With DFT (LDA), we obtain for tetragonal Fe1 Ga2 Ti2 [No. 127] ((001) biaxial strain, ε = +3%) a N(E) within ~0.2 eV of EF of 0.663 states/eV per atom, a spin polarization near EF of 4.42 % and a highest spin magnetic moment among all atomic sites of 1.522 μB.
With DFT-HSE06, we obtain for orthorhombic Ba2 C3 [No. 58] a calculated energy band gap of 1.34 eV.
With MS-PBEl, we obtain for orthorhombic Ag2 Ge3 Hg1 Yb3 [No. 46] (remark: 4f levels left out) a calculated energy band gap of 0.00 eV.
With DFT-r2SCAN, we obtain for hexagonal Ag1 Sb1 Sr1 [No. 187] an E_f of -0.86 eV/atom.
Calculations on trigonal Cd4 Mg1 S8 Zn3 [No. 156] (-1.6% uniaxial deformation along [0001]) with DFT-HSE06 yield a calculated energy band gap of 2.46 eV.
Calculations on monoclinic S2 Se3 Te1 W3 [No. 8] (shear strain of +4.5% between the [100] and [010] directions) with r2SCANh yield an energy at which optical absorption first reaches 10 per micrometre of 2.372 eV, a R at 589 nm of 35.97 %, a RI at 589 nm of 3.997, a 589 nm extinction coefficient of 0.024, a RI at 193 nm of 2.336 and a 193 nm extinction coefficient of 2.458.
With DFT-r2SCAN, we obtain for trigonal B6 N1 P3 Sb2 [No. 156] a calculated energy band gap of 0.00 eV.
With DFT-HSE06, we obtain for orthorhombic Ga1 Y1 [No. 63] (+2% uniaxial deformation along [100]) a V/N of 24.3 A^3/atom. When unstrained Ga1 Y1 (Cmcm) is measured, the volume is 23.79 Å³/atom (diffraction).
With HSEsol, we obtain for tetragonal Ga1 Ge1 Mn6 [No. 123] ((100) biaxial strain, ε = -1%) (remark: doubtful) an E_strained − E_unstrained of 1.323 meV per atom and an avg. in-plane stress (+ = tension) of -1.478 GPa.
Calculations on trigonal Cr1 S6 Ta2 [No. 162] with PBEsol+DMFT yield a largest lasting magnetic moment of any d shell in the paramagnetic regime of 2.451 μB and a largest instantaneous d-shell magnetic moment of 2.873 μB.
With DFT-r2SCAN, we obtain for trigonal Ag1 Al6 Co2 Cu1 [No. 156] an E_f of -0.27 eV/atom.
With DFT-PBEsol, we obtain for MnF3 [C2/c] (spins parallel) a V/N of 13.9 A^3/atom. When MnF3 (C2/c) is measured, the volume is 12.55 Å³/atom (diffraction).
With DFT-PBEsol, we obtain for monoclinic Cu4 S1 Se1 Sn2 Te4 [No. 8] a N(E) within ~0.4 eV of EF of 0.262 states/eV per atom.
Calculations on cubic Ca2 O6 Sb1 Y1 [No. 225] with DFT-PBEsol yield a median energy of optical transitions of 8.091 eV.
With DFT-HSE06, we obtain for NbTaAl [P63/mmc] (remark: doubtful: it includes the strain energy of another functional's geometry) an E_f of -0.26 eV/atom.
With DFT-PBEsol, we obtain for orthorhombic Al1 Te1 Zr3 [No. 63] a θD from the mean sound velocity of 266.9 K.
Calculations on VPtPdCu [F-43m] with r2SCAN+rVV10 yield a N(E) within ~0.2 eV of EF of 0.995 states/eV per atom and an average band velocity magnitude at EF of 2.301 10⁵ m/s.
With DFT-PBEsol, we obtain for trigonal C1 Si1 [No. 156] (shear strain of +2.25% between the [112̄0] and [0001] directions) an average electron effective mass of 0.35 m₀. In experiments on unstrained C1 Si1 (α, P63mc), the electron mass is 0.6 m_e (averaged effective mass).
Calculations on tetragonal Mg1 Zn8 [No. 139] with DFT-r2SCAN yield a lattice constant a of 8.300 angstrom, a lattice parameter c of 3.891 angstrom, a density ρ of 6.782 g cm⁻³ and an average nearest-neighbor distance of 2.684 angstrom.
With PBEsol+D3(BJ), we obtain for LaAuCuGa2 [P4/nmm] (+0.5% biaxial strain in the (001) plane) a N(E) within ~0.2 eV of EF of 0.599 states/eV per atom.
Calculations on orthorhombic La2 N3 O1 Ta1 [No. 71] with HISS yield a V/N of 14.6 A^3/atom.
With rigid-ion Morse (force field), we obtain for perovskite MgGeO₃ a minimum optical phonon frequency ω_min at the Γ point (imaginary modes negative) of 129.8 cm^-1.
With HSE06+D3, we obtain for rhombohedral As1 Cl3 [No. 148] (external pressure of 3 GPa) a V/N of 25.1 A^3/atom.
Calculations on orthorhombic Ni1 Pd4 Ru1 [No. 38] with DFT-r2SCAN yield a density ρ of 11.27 g cm⁻³, an average nearest-neighbor distance of 2.677 angstrom, a lattice constant a of 4.488 angstrom, a unit-cell edge length b of 2.729 angstrom, a lattice parameter c of 14.08 angstrom and a Ru-site bond length averaged over the 12 nearest neighbours of 2.746 angstrom.